First-principles data

Ni$_2$TlS$_3$ (P$\bar{3}$m1) / r2SCAN+rVV10 / formation energy -0.5 eV per atom
SnZnSb$_2$ (I$\bar{4}$2d) / r2SCAN+rVV10 / formation energy -0.1 eV per atom
W$_2$B$_2$O$_9$ (Cmm2) / DFT (r2SCAN) / formation energy -2.3 eV per atom
La2O2Te (I4/mmm) / DFT (r2SCAN) / formation energy -3.3 eV per atom
NaScSe2 (P3m1) / r2SCAN+rVV10 / formation energy -1.7 eV per atom
CaWO4 (I41/a) / r2SCAN+rVV10 / formation energy -2.9 eV per atom [experiment: formation enthalpy = -1645.2 kJ/mol (single crystal, 298 K)]
CuIn6 (P4/mmm) / DFT (r2SCAN) / formation energy 0.0 eV per atom
Ti$_2$H$_3$ (P4$_2$/mcm) / DFT (r2SCAN) / formation energy -0.5 eV per atom [experiment: TiH1.5 (alloy, Fm-3m): formation enthalpy = -98.39 kJ/mol, or -0.4079 eV/atom (reaction calorimetry with H2 gas at 323 K)]
Sr2NiCu (P63/mmc) / DFT (r2SCAN) / formation energy 0.0 eV per atom
CsTlWO4 (C2/c) / DFT (r2SCAN) / formation energy -2.1 eV per atom
ThSrN$_2$ (R$\bar{3}$m) / DFT (r2SCAN) / formation energy -1.5 eV per atom
AuAgCl$_2$ (C2/m) / optB86b-vdW / formation energy -0.4 eV per atom
Y3Fe2Ge3 (Cmcm) / DFT (r2SCAN) / formation energy -0.7 eV per atom
InPd$_5$Br (P4/mmm) / DFT (PBEsol) / formation energy -0.2 eV per atom
Zr$_2$Cd$_5$S$_4$Cl$_{10}$ (P2) / r2SCAN+rVV10 / formation energy -1.5 eV per atom
SnKN (P6$_3$mc) / r2SCAN+rVV10 / formation energy -0.2 eV per atom